Calculated properties

* magnesium selenite (No. 62), electrons as charge carriers: HSE06 + spin-orbit coupling Seebeck coefficient at 600 K (doping 1e+18 per cm³) -707 μV/K, Seebeck coefficient at 600 K (doping 1e+19 per cm³) -508 μV/K, Seebeck coefficient at 600 K (doping 1e+20 per cm³) -311 μV/K, Seebeck coefficient at 600 K (doping 1e+21 per cm³) -126 μV/K
* AlCdLa$_3$S$_7$ (No. 173): r2SCAN strongest infrared line 203 cm-1, strongest infrared line's intensity 1155 km/mol, total infrared intensity 6305 km/mol, highest polar longitudinal frequency 480 cm-1
* RhPtCa$_2$O$_6$ (No. 12), temp. 600 K: r2SCAN frequency below which heat is carried in 100 nm grains (50%) 124 cm-1, frequency below which heat is carried in 100 nm grains (90%) 328 cm-1
* orthorhombic MnP (Pnma): r2SCAN volume 12.3 Å³ per atom [expt.: volume = 12.34 Å³/atom (diffraction)]